Computed values

[r2SCAN+rVV10] C19H9F6O3P (space group No. 167): theoretical minimum direct energy gap = 2.00 eV
[r2SCAN+rVV10] Cs2Se4SrZn2 (space group No. 12): theoretical minimum direct energy gap = 2.33 eV
[HSE06] anatase-type SnO2 (space group I41/amd): theoretical minimum direct energy gap = 3.87 eV, theoretical Eg^SOC = 3.39 eV, theoretical direct gap Eg,dir with spin-orbit coupling included = 3.87 eV [measured: SnO2 (rutile, P42/mnm): band gap 3.8 eV (powder, UV-vis-NIR diffuse reflectance); SnO2 (tetragonal, P42/mnm): band gap 3.6 eV]
[HSE06] C11H13CuN5O4 (space group No. 2): theoretical minimum direct energy gap = 3.15 eV
[HSE06] C16H10Br12 (space group P-1): theoretical minimum direct energy gap = 3.34 eV, theoretical Eg^SOC = 3.33 eV
[HSE06] CrIn2O8W (space group No. 65): theoretical minimum direct energy gap = 2.41 eV, theoretical Eg^SOC = 2.38 eV
[HSE06] C2KO6V (space group No. 2): theoretical minimum direct energy gap = 3.26 eV
[HSE06] CoP3O9 (space group P-1): theoretical minimum direct energy gap = 2.73 eV
[HSE06] Li2CaPbF8 (space group I-4): theoretical minimum direct energy gap = 5.30 eV, theoretical Eg^SOC = 5.19 eV, theoretical direct gap Eg,dir with spin-orbit coupling included = 5.32 eV
[HSE06] Cu2K2S4U (space group No. 12): theoretical minimum direct energy gap = 2.13 eV
[HSE06] B2F8NaTl (space group No. 147): theoretical minimum direct energy gap = 7.61 eV, theoretical Eg^SOC = 7.09 eV, theoretical direct gap Eg,dir with spin-orbit coupling included = 7.16 eV
[HSE06] CaGeTe2 (space group No. 123): theoretical minimum direct energy gap = 1.04 eV, theoretical Eg^SOC = 0.91 eV, theoretical direct gap Eg,dir with spin-orbit coupling included = 0.91 eV